{"formula": "C16H4F6N2S2", "sg": "No. 2", "experimental value": "a = 3.744, b = 6.07, c = 15.84 Å (single crystal, 93.2 K, single-crystal X-ray diffraction, on the paper's own axes)", "xc": "HSE06+D3", "lattice constant a [angstrom]": 3.834, "unit cell dimension b [angstrom]": 6.098, "lattice parameter c [angstrom]": 15.85, "mass per unit volume [g/cm^3]": 1.829, "mean distance to the closest neighbouring atom [angstrom]": 1.297}
{"formula": "Mn3Fe2Co2", "sg": "No. 69", "case": "under uniaxial strain of +0.8% in the [001] direction", "xc": "r2SCAN", "lattice constant a [angstrom]": 2.966, "unit cell dimension b [angstrom]": 4.187, "lattice parameter c [angstrom]": 28.95, "mass per unit volume [g/cm^3]": 7.287, "mean distance to the closest neighbouring atom [angstrom]": 2.467, "minimum first-shell coordination distance d_min of Co [angstrom]": 2.418}
{"formula": "Sc3RuGa2Zn3", "sg": "P-62m", "xc": "r2SCAN", "lattice constant a [angstrom]": 6.496, "lattice parameter c [angstrom]": 4.255, "mass per unit volume [g/cm^3]": 6.103, "mean distance to the closest neighbouring atom [angstrom]": 2.586}
{"formula": "Sc3S", "sg": "No. 63", "case": "under uniaxial strain of -3% in the [010] direction", "xc": "r2SCAN", "lattice constant a [angstrom]": 3.542, "unit cell dimension b [angstrom]": 10.63, "lattice parameter c [angstrom]": 8.390, "mass per unit volume [g/cm^3]": 3.511, "mean distance to the closest neighbouring atom [angstrom]": 2.675, "minimum first-shell coordination distance d_min of Sc [angstrom]": 2.671}
{"formula": "ScRuZn5", "sg": "No. 123", "case": "-2.4% (001) biaxial strain", "xc": "r2SCAN", "lattice constant a [angstrom]": 4.235, "lattice parameter c [angstrom]": 6.385, "mass per unit volume [g/cm^3]": 6.858, "mean distance to the closest neighbouring atom [angstrom]": 2.592, "minimum first-shell coordination distance d_min of Sc [angstrom]": 2.819, "longest Sc bond length in the first coordination shell [angstrom]": 3.192}
{"formula": "CoNiAl2", "sg": "No. 51", "case": "-1% (010) biaxial strain", "xc": "r2SCAN", "lattice constant a [angstrom]": 4.000, "unit cell dimension b [angstrom]": 2.843, "lattice parameter c [angstrom]": 8.018, "mass per unit volume [g/cm^3]": 6.250, "mean distance to the closest neighbouring atom [angstrom]": 2.447, "minimum first-shell coordination distance d_min of Co [angstrom]": 2.442}
{"formula": "WCrO6", "sg": "P4/nmm", "xc": "PBEsol", "lattice constant a [angstrom]": 5.076, "lattice parameter c [angstrom]": 8.614, "mass per unit volume [g/cm^3]": 4.965, "mean distance to the closest neighbouring atom [angstrom]": 1.747}
{"formula": "Ta5S8", "sg": "No. 12", "xc": "r2SCAN+D3(BJ)", "lattice constant a [angstrom]": 25.41, "unit cell dimension b [angstrom]": 3.253, "lattice parameter c [angstrom]": 5.745, "mass per unit volume [g/cm^3]": 8.305, "mean distance to the closest neighbouring atom [angstrom]": 2.448, "β (conventional cell) [degrees]": 102.1}